DFT results

Formula, Space group, System, Functional, Remark, Highest phonon wavenumber at q = 0 (without LO–TO splitting) [cm⁻¹], observed
YGaAs₂, "P4̄m2, #115", -, DFT (PBEsol), without LO-TO splitting, 224, -
monteponite (CdO), -, (001) in-plane biaxial strain of +1.2%, HISS, without LO-TO splitting, 296, "unstrained CdO (rocksalt, Fm-3m): highest zone-centre phonon 262 cm⁻¹ (infrared measurements)"